PBE0@PBE predicts that SrHfO3 (P4/mbm, no. 127) has a computed band gap of 6.2 eV. When SrHfO3 (cubic perovskite, Pm-3m) is measured, the band gap is 6.1 eV. GGA-PBE gives Sc4GaB2N7 (Cm, no. 8) a density of 3.747 g/cm³, a mean distance to the nearest neighbour of 1.818 Å, a lattice constant a of 14.33 Å, a lattice constant b of 2.953 Å, a lattice constant c of 8.415 Å and a β of the conventional cell of 113.2 °. GGA-PBEsol gives ScIn2GaO6 (R3, no. 146) a formation energy of -2.2 eV/atom. LDA predicts that RhNiCuAl3 (Amm2, no. 38) has a formation energy of -0.7 eV/atom. GGA-PBE gives LaBiGa2O6 (P4/mmm, no. 123) (at 9 GPa) a volume of 11 Å³/atom. GGA-PBEsol gives LiH (Fm-3m) (+2% biaxial strain in the (001) plane, other dimensions held) a static dielectric constant of 15. Experiment gives unstrained LiH (Fm-3m) a static permittivity of 12.9 (table mostly at 300 K). r²SCAN predicts that KSrNbPO6 (F-43m) has a formation energy of -2.5 eV/atom. PBE+U predicts that Sr3PdVO6 (R-3c, no. 167) has a formation energy of -2.4 eV/atom. SevenNet-0 (machine-learned potential) gives Ba3ZrSn2O9 (P4/mmm, no. 123) (remark: without LO-TO splitting) a highest zone-center phonon of 672 cm-1. LDA gives ordered Hf0.2Ti0.8Se2 (P-3m1, no. 164) a density of states within about 0.4 eV of the Fermi level of 0.308 states/eV per atom. LDA predicts that ordered InSe0.75S0.25 (P3m1, no. 156) has a volume of 28 Å³/atom. PET-OMat-S (machine-learned potential) predicts that ordered Hf0.25Zr0.25Ti0.5O2 (Pmmm, no. 47) ((001) in-plane biaxial strain of +1%) has an energy relative to the unstrained cell of 3.885 meV/atom and a mean in-plane stress, positive in tension of 5.133 GPa. r2SCAN+D4 gives CsHClF (Ima2, no. 46) a computed smallest direct gap of 5.914 eV. MS2 gives RuCo2 (Amm2, no. 38) (remark: doubtful: the cell isn't fully relaxed) a magnetic moment of 1.2 μB/atom. GGA-PBE gives ZnTiO3 (Pm-3m) (at 3 GPa) (remark: doubtful) a density of states within about 0.2 eV of the Fermi level of 0.097 states/eV per atom. LDA gives CsPbClBr2 (P4/mmm, no. 123) a lattice constant a of 5.789 Å, a lattice constant c of 5.505 Å, a density of 4.818 g/cm³ and a mean distance to the nearest neighbour of 3.058 Å. PBE+D3(BJ) predicts that ScNbN2I2 (P-6m2) (-1.5% uniaxial strain along [0001]) has a lattice constant a of 3.553 Å, a lattice constant c of 10.52 Å, a density of 6.058 g/cm³, a mean distance to the nearest neighbour of 2.273 Å, a shortest distance from I to its first shell of neighbours of 2.844 Å and a longest distance from I to its first shell of neighbours of 2.844 Å. PET-OMAD-S+D3(BJ) (machine-learned potential) gives ZrSe2 (P-3m1) a bulk modulus of 44 GPa. HSE06@PBE gives δ-GaSe ((0001) in-plane biaxial strain of -1.2%) a computed band gap of 1.8 eV. As measured, GaSe (P63mc) has a band gap of 2.3 eV (film, 3 layers, 77 K, scanning tunnelling spectroscopy). LDA gives SnCSi (Cm, no. 8) a formation energy of 0.6 eV/atom. GGA-PBEsol predicts that a sheet of ordered Sn0.5Ge0.5Se (remark: doubtful) has an electron affinity of 3.4 eV. rev-vdW-DF2 gives NbMoSe4 (P-6m2, no. 187) a density of 6.594 g/cm³, a mean distance to the nearest neighbour of 2.573 Å, a lattice constant a of 3.376 Å, a lattice constant c of 12.88 Å and a mean distance from the Nb site to its 6 nearest neighbours of 2.593 Å. GGA-PBEsol gives wurtzite BeO (P63mc) (+3% uniaxial strain along [0001]) a volume of 7 Å³/atom. Measurements on unstrained BeO (P63mc) find a volume of 6.90 Å³/atom (diffraction). PET-OMAD-S (machine-learned potential) gives GeBiSbTe4 (I-4m2, no. 119) a volume of 31 Å³/atom.